First-principles data

A15 Zr3Au (No. 223) | vdW-DF-cx | volume 20.4 Å³ per atom [lab value: volume = 20.64 Å³/atom (diffraction)]
RuIrNi2Al5 (No. 25) | PBEsol | density of states within about 0.2 eV of the Fermi level 0.732 states/eV per atom | spin polarisation near the Fermi level -17.47 % | largest spin moment on one atom 0.730 μB
V3PdCu3Zn (No. 99) | SCAN | density of states within about 0.2 eV of the Fermi level 0.618 states/eV per atom
B7N6P (No. 119), (001) biaxial strain, ε = +1.5% | GFN1-xTB (tight binding) | computed smallest direct gap 3.957 eV